Simulation summary

ordered Na2Mo0.5W0.5O4 in #216, ε_[110] = +2.4%, uniaxial / optB88-vdW / direction-averaged hole mass m_h (harmonic mean) 3.721 m_e
Na2OsO4 in P-62m / GGA-PBE / mean atomic volume 12 Å3/atom
Fe2CoPd in P4/mmm, +1.6% uniaxial strain along [100], other dimensions held / MACE-MPA-0 (machine-learned potential) / strain energy per atom 2.294 meV atom⁻¹ / uniaxial stress σ (positive in tension) 3.502 GPa
As3O14PSi2 in #1, -1% (001) biaxial strain / GGA-PBEsol / maximum first-shell bond length around silicon 1.824 Å / perpendicular strain ε_⊥ along the (001) normal 0.688 %
AsBiTe2 in #156 / PET-OMAD-S (machine-learned potential) (remark: doubtful: it includes the strain energy of another functional's geometry) / formation energy from the elements -0.1 eV per atom
ordered W0.5Mo0.5Se1.75Te0.25 in #6, -1.5% (100) biaxial strain / rev-vdW-DF2 / direction-averaged hole mass m_h (harmonic mean) 1.159 m_e / strain energy per atom 6.403 meV atom⁻¹ / average of the two in-plane principal stresses (tension taken as positive) -3.207 GPa
Ge3Si11 in Imm2, at 1.5 GPa / GGA-PBE / average electron effective mass 0.29 m_e
ordered Hf0.25Zr0.75S2 in #115 / SevenNet-0 (machine-learned potential) / Hill shear modulus 19.03 GPa / VRH Young's modulus 54.14 GPa / second-order elastic constant C11 156.3 GPa / second-order elastic constant C12 133.6 GPa / second-order elastic constant C13 79.83 GPa / second-order elastic constant C33 156.1 GPa
Co2Ga5Ru3 in #166 / GGA-PBE / formation energy from the elements -0.3 eV per atom
AgGaPtZn in #216 / GGA-PBE / formation energy from the elements -0.2 eV per atom
AgP3 in #221 / GGA-PBE / ρ 5.113 g/cm³ / mean NN distance 2.846 Å / unit-cell edge length a 4.025 Å / ⟨d⟩ from the P site to its 12 NNs 2.846 Å; vs experiment: AgP3 (phase not stated): density = 3.881 g/cm³
AlBiCr2 in #4, (001) in-plane biaxial strain of +3%, no out-of-plane cell relaxation / LDA / mean NN distance 2.562 Å / d_min(Bi–first shell) 2.633 Å / maximum first-shell bond length around bismuth 3.292 Å
C4CrTaV2 in #12, in the V2TaMoC4 lattice / r²SCAN / density of states within about 0.2 eV of the Fermi energy 0.325 states/eV per atom / DOS spin polarization near E_F -41.76 % / maximum local spin moment 2.014 μ_B
EuHfO6PbTi in #216 / GGA-PBE / formation energy from the elements -2.8 eV per atom
ordered Hf0.6Zr0.4C in #12, ε_[001] = -1.6%, uniaxial / GGA-PBE / maximum first-shell bond length around carbon 2.343 Å / mean strain normal to the load axis 0.359 %
CuGaO2 in #160, pressurized to 1.5 GPa / GGA-PBE / mean atomic volume 12 Å3/atom; vs experiment: CuGaO2 (R-3m) at ambient pressure: volume = 11.32 Å³/atom (diffraction)